According to PBEsol, W4MoN5 (space group P-6m2) (+1% uniaxial strain along [0001]) has a volume per atom of 10.1 Å³ per atom.
At the PBE level, a 2D sheet of GaSe (at the lattice parameters of GaTe) shows a conduction band minimum below the vacuum level of 5.26 eV.
At the PBE0@PBE level, InGa2N3 (space group P3m1) shows a theoretical electronic band gap of 1.88 eV.
At the PBEsol level, cubic HfO3Sr (space group Pm-3m, cubic) (at the lattice parameters of SrRuO3) shows an incompressibility of 310 GPa.
At the r2SCAN level, HfZr2GeO8 (space group Amm2) (at 1.5 GPa) shows an a of 3.575 angstrom, a lattice constant b of 6.871 angstrom, a length of lattice vector c of 10.63 angstrom, a ρ_calc of 7.145 g cm⁻³, an average nearest-neighbor distance of 1.956 angstrom and a shortest Zr–neighbor distance in the first coordination shell of 1.922 angstrom.
At the BLYP level, a sheet of InBr3 shows a wavenumber of the lowest-lying optical phonon at the Brillouin zone centre (negative if imaginary) of 43.16 cm-1.
At the CHGNet 0.3.0 (machine-learned potential) level, TaNb3AsP3 (space group Cm) (+3% biaxial strain in the (001) plane, other dimensions held) shows a strain energy Es of 31.80 meV per atom and a half-trace of the in-plane stress tensor (compression negative) of 8.940 GPa.
According to revPBE, Ti3CN2 (space group Immm) (remark: doubtful: it includes the strain energy of another functional's geometry) has an E_f of -1.53 eV per atom.
At the PBE level, MgCdCu4O6 (space group Cm) shows a ρ_calc of 5.351 g cm⁻³, an average nearest-neighbor distance of 1.981 angstrom, an a of 5.642 angstrom, a lattice constant b of 9.906 angstrom, a length of lattice vector c of 5.407 angstrom and an angle between the a and c axes of the conventional cell of 90.64 degrees.
At the PBEsol level, cubic BiNPb3 (space group Pm-3m, cubic) shows a volume per atom of 25.4 Å³ per atom.
At the PBE+D3(BJ) level, orthorhombic MoReS8W2 (space group Imm2, orthorhombic) (uniaxially strained by -2.4% along [100]) shows a volume per atom of 17.0 Å³ per atom.
According to AM05, cubic Co4NbTa (space group F-43m, cubic) (ferromagnetic configuration) has a near-Fermi-level density of states (DOS, window half-width ≈ 0.2 eV) of 1.460 states/eV per atom and a spin polarisation near the Fermi level of -9.83 %.
At the r2SCAN level, monoclinic NbO4Ta (space group P21/c, monoclinic) (+3% strain along [100], no Poisson relaxation) shows a near-Fermi-level density of states (DOS, window half-width ≈ 0.4 eV) of 0.404 states/eV per atom, a strain energy Es of 11.90 meV per atom and a tension-positive uniaxial stress of 11.02 GPa.
According to r2SCAN, orthorhombic Al2La3O9Ti (space group Cmmm, orthorhombic) (-0.8% isotropic strain within the (001) plane) has an a of 5.365 angstrom, a lattice constant b of 16.14 angstrom, a length of lattice vector c of 3.889 angstrom, a ρ_calc of 6.535 g cm⁻³, an average nearest-neighbor distance of 2.033 angstrom and a shortest Ti–neighbor distance in the first coordination shell of 1.944 angstrom.
At the PBE level, rhombohedral Al2C3Zr5 (space group R-3m, rhombohedral) shows a near-Fermi-level density of states (DOS, window half-width ≈ 0.2 eV) of 0.300 states/eV per atom.
At the LDA level, CsKO (space group F-43m) shows a theoretical electronic band gap of 1.79 eV.
Measurements on In2O3 (R-3c) find a volume of 12.61 Å³/atom (diffraction). According to SevenNet-l3i5 (machine-learned potential), corundum-type In2O3 (space group R-3c, rhombohedral) has a volume per atom of 13.3 Å³ per atom.
According to SevenNet-l3i5 (machine-learned potential), a 2D sheet of S3SeV2 (in-plane εxx = εyy = +1%) has a strain energy Es of 2.272 meV per atom and an average in-plane stress σ2D (+ tensile, − compressive) of 1.197 N/m.
According to PBEsol, perovskite NO2SrTa (+1.5% isotropic strain within the (100) plane) has an effective mass of electrons of 0.45 m_0.
According to PBE, orthorhombic Al2BInN4 (space group Pmm2, orthorhombic) has a ρ_calc of 4.481 g cm⁻³, an average nearest-neighbor distance of 1.770 angstrom, an a of 3.266 angstrom, a lattice constant b of 4.690 angstrom, a length of lattice vector c of 5.701 angstrom and an average nearest-neighbor distance at the 3-coordinate B site of 1.772 angstrom.
In experiments on BaSnO3 (Pm-3m) at ambient pressure, the volume is 13.87 Å³/atom (diffraction). According to AM05, BaSnO3 (space group Pm-3m) (at 8 GPa) has a volume per atom of 13.7 Å³ per atom.
At the Tersoff (force field) level, 4H-SiC (space group P63mc) (+1% biaxial strain in the (0001) plane) shows a strain energy Es of 3.753 meV per atom and a half-trace of the in-plane stress tensor (compression negative) of 5.704 GPa.
At the revTPSS level, hexagonal HfOsSi (space group P-62m, hexagonal) (remark: doubtful: it includes the strain energy of another functional's geometry) shows an E_f of -0.91 eV per atom.
According to PBE, NbN (space group Fm-3m) has a mean Fermi speed of 8.947 10⁵ m/s.